Calculated properties

ZnGeAsP in No. 24 / r²SCAN / rms displacement along one axis at 0 K (Zn): 0.046 Å / rms displacement along one axis at 0 K (Ge): 0.040 Å / rms displacement along one axis at 0 K (As): 0.040 Å / rms displacement along one axis at 0 K (P): 0.048 Å
Fe2NiPt8 in C2/m / r2SCAN + spin-orbit coupling / orbital moments (spins along [0.45 0 1], Fe): 0.075 μB / orbital moments (spins along [0.45 0 1], Ni): 0.025 μB / orbital moments (spins along b, Fe): 0.072 μB / orbital moments (spins along b, Ni): 0.023 μB
Bi<sub>10</sub>O<sub>12</sub>(SeO<sub>4</sub>)<sub>3</sub> in No. 5, conduction electrons / HSE06 + spin-orbit coupling / Seebeck coefficient at 300 K (doping 1e+21 per cm³): -16 μV/K
Pm-3m CsPbCl3(100) on Cmcm AgCuS(010) / r2SCAN+rVV10 with HSE06 band edges (remark: this method missed its lab check) / conduction offset (film less substrate): -0.39 eV
hafnium iron gallium germanide Hf<sub>3</sub>FeGa<sub>3</sub>Ge<sub>2</sub> in No. 189 / r2SCAN + spin-orbit coupling / magnetic anisotropy constant: 0.43 MJ/m³ / magnetic anisotropy energy: 0.40 meV per magnetic atom
Rb<sub>2</sub>IrBr<sub>2</sub>F<sub>4</sub> in No. 139 / r²SCAN / quadrupole coupling size (Ir): 814 MHz / highest NQR line (Ir): 407 MHz
indium aluminum antimonide In<sub>2</sub>AlSb<sub>3</sub> in No. 119, manganese dopant on an indium site, in the growth that favours it most / r2SCAN+rVV10 with HSE06 band edges / formation energy with Fermi level in mid gap: 0.63 eV
YZnPO in No. 166, vanadium dopant on a zinc site / r2SCAN with HSE06 band edges / transition level above valence band (+2/+1): 0.03 eV
ferroelectric orthorhombic HfO<sub>2</sub>, vacancy on the hafnium sublattice / r2SCAN with HSE06 band edges / transition level above valence band (-1/-3): 1.73 eV / transition level below conduction band (-1/-3): 4.35 eV
Si<sub>0.375</sub>Ge<sub>0.625</sub>/Si<sub>0.90625</sub>Sn<sub>0.09375</sub> interface on a (001) Si substrate / HSE06 + spin-orbit coupling (remark: the electron barrier from the first layer into the second missed its lab check) / hole barrier from the first layer into the second: 0.327 eV
V-Ir-Ga compound VIr<sub>3</sub>Ga<sub>2</sub> in No. 123 / r2SCAN + spin-orbit coupling / orbital moments (spins along [110], V): 0.023 μB
lanthanum vanadium germanide LaVGe in No. 129 / r2SCAN + spin-orbit coupling / magnetic anisotropy constant: 0.12 MJ/m³ / magnetic anisotropy energy: 0.052 meV per magnetic atom
Ag<sub>3</sub>SbS<sub>4</sub> in No. 31 / HSE06 + spin-orbit coupling / undoped conductivity over relaxation time (a, 600 K): 3.9e-05 ×10¹⁸ per Ω m s / undoped conductivity over relaxation time (b, 600 K): 3.4e-05 ×10¹⁸ per Ω m s / undoped conductivity over relaxation time (c, 600 K): 3.6e-05 ×10¹⁸ per Ω m s
La2GdMg3Rh2Pt in Amm2 / r²SCAN / field gradient Vzz (Pt): 9.23 ×10²¹ V/m² / field gradient's asymmetry (Pt): 0.57
Mn-Ni-Zn compound Mn<sub>2</sub>Ni<sub>9</sub>Zn in No. 123 / r2SCAN + spin-orbit coupling / magnetic anisotropy constant: -0.034 MJ/m³ / magnetic anisotropy energy: -0.0028 meV per magnetic atom
low quartz (SiO<sub>2</sub>), aluminum-carbon pair (Al<sub>Si</sub>–C<sub>O</sub>) / HSE06 (remark: Al_Si–C_O(0) is lower with its parts further apart) / transition level above valence band (+1/0): 3.65 eV / transition level below conduction band (+1/0): 4.16 eV
BaCu<sub>2</sub>GeS<sub>4</sub> in No. 152, on the r2SCAN structure / G₀W₀@HSE06 / computed least direct gap: 2.81 eV; vs experimental value: band gap 2.47 eV (powder)
Co-Ni-Pt compound CoNiPt<sub>2</sub> in No. 65 / r²SCAN / field gradient Vzz (Pt): 8.59 ×10²¹ V/m² / field gradient's asymmetry (Pt): 0.02
Rb5Au2OCl in Immm, 197Au Mössbauer spectrum / r2SCAN+rVV10 / quadrupole splitting (Au): -0.16 mm/s / field gradient Vzz (Au): -1.44 ×10²¹ V/m² / field gradient's asymmetry (Au): 0.71
Y-Mg-Cu compound Y<sub>5</sub>Mg<sub>4</sub>Cu in No. 123 / r²SCAN / Curie Weiss temperature: 44 K
lanthanum copper hafnium nitride LaCuHf<sub>2</sub>N<sub>4</sub> in No. 63, niobium dopant on a hafnium site, in equilibrium with the phases into which the crystal would decompose / r2SCAN with HSE06 band edges / formation energy with Fermi level at valence band top (charge +1): 0.35 eV / formation energy with Fermi level at valence band top (charge 0): 1.27 eV / formation energy with Fermi level at valence band top (charge -1): 2.24 eV
cobalt zirconium chloride CoZr<sub>6</sub>Cl<sub>15</sub> in No. 229, at 300 K / r²SCAN / lattice thermal conductivity: 1.7 W/(m K) / lattice thermal conductivity in 100 nm grains: 1.1 W/(m K) / lattice thermal diffusivity: 1.1 mm²/s
V-Fe-Ir compound VFe<sub>2</sub>Ir in No. 123, Ir-193 Moessbauer spectrometry / r²SCAN / quadrupole splitting (Ir): -1.39 mm/s / field gradient Vzz (Ir): -9.04 ×10²¹ V/m² / field gradient's asymmetry (Ir): 0.00
bismuth uranium oxide BiU<sub>2</sub>O<sub>2</sub> in No. 139 / r²SCAN / formation energy: -2.44 eV per atom
Ni1.5Mg0.5V2O7 in P21/c, random alloy / r2SCAN+U / mixing energy: 0.1 meV/atom / interaction parameter: 0.003 eV per shared site / net spin moment: 0.00 μB/atom
zircon-type CaCrO<sub>4</sub>, vacancy on the oxygen sublattice, in the growth that favours it most / r2SCAN with HSE06 band edges (remark: further charges may be stable) / formation energy with Fermi level in mid gap: 1.31 eV
calcium bismuth gallium oxide Ca<sub>2</sub>BiGaO<sub>6</sub> in No. 14, holes in the valence band / HSE06 + spin-orbit coupling / Seebeck coefficient at 900 K (doping 1e+18 per cm³): 891 μV/K / Seebeck coefficient at 900 K (doping 1e+19 per cm³): 693 μV/K / Seebeck coefficient at 900 K (doping 1e+20 per cm³): 494 μV/K / Seebeck coefficient at 900 K (doping 1e+21 per cm³): 296 μV/K
Ni-Pd-Cu compound NiPd<sub>8</sub>Cu<sub>2</sub> in No. 12 / r2SCAN + spin-orbit coupling / orbital moments (spins along [0.49 0 1], Ni): 0.082 μB / orbital moments (spins along [0.49 0 1], Cu): 0.003 μB / orbital moments (spins along b, Ni): 0.075 μB
baddeleyite-type NbON in P21/c, C on O's site, in equilibrium with the phases into which the crystal would decompose / r2SCAN with HSE06 band edges / formation energy with Fermi level at valence band top (charge +4): -2.92 eV / formation energy with Fermi level at valence band top (charge +3): -0.91 eV / formation energy with Fermi level at valence band top (charge +1): 2.20 eV / formation energy with Fermi level at valence band top (charge 0): 4.90 eV / formation energy with Fermi level at valence band top (charge -1): 6.46 eV / formation energy with Fermi level at valence band top (charge -2): 8.18 eV
Zr<sub>3</sub>NiIr<sub>2</sub>Zn<sub>2</sub>In in No. 38 / r²SCAN / quadrupole coupling size (Ir): 636 MHz / highest NQR line (Ir): 320 MHz
ordered MgSe<sub>0.5</sub>S<sub>0.5</sub> in No. 115 / r²SCAN (remark: signs depend on the cell's orientation) / electrons' part of the Pockels coefficient (r51): -0.59 pm/V / electrons' part of the Pockels coefficient (r13): -0.59 pm/V
Pb2ZrTiO6 in P4mm, electrons / HSE06 + spin-orbit coupling / highest power factor over relaxation time (with a coefficient of at least 100 microvolt per K, 300 K): 2.4 ×10¹⁰ W/(m K² s) / highest power factor over relaxation time (with a coefficient of at least 100 microvolt per K, 600 K): 6.8 ×10¹⁰ W/(m K² s)